At the HSEsol level, Cu3CoCd2Mg2 (#123) (2 + 2 superlattice) shows a DOS within ~0.4 eV of E_F of 0.264 states/eV per atom and a near-E_F spin polarization of -9.15 %.

At the HSE06+D3(BJ) level, NbS2H (R3m) shows a C44 of 23.58 GPa and a Poisson's ratio (Voigt–Reuss–Hill average) of 0.220.

At the PBEsol level, Cu3Ir (P63/mmc) shows an enthalpy of formation of 0.16 eV per atom.

At the DD-r2SCANH level, Ge4N4SO (#8) shows a calculated energy band gap of 4.83 eV.

According to OFR2, AlSb (#194) has a mean atomic volume of 23.1 Å³/atom. Measurements on AlSb (F-43m) find a volume of 28.86 Å³/atom (diffraction).

According to r2SCAN, SnPbCdZnRb4 (#8) has an enthalpy of formation of -0.25 eV per atom.

At the LDA level, Ag2AlGaO4 (R-3m) (2 + 2 superlattice) shows a calculated energy band gap of 0.98 eV.

At the PBEsol+DMFT level, Cu2Co8WTa (#115) (1 + 1 superlattice) shows a max. long-lived d moment (PM state) of 0.330 Bohr magnetons, a largest unscreened (instantaneous) d-shell local moment of 1.465 Bohr magnetons and a quasiparticle mass enhancement factor m*/m_b of 1.545.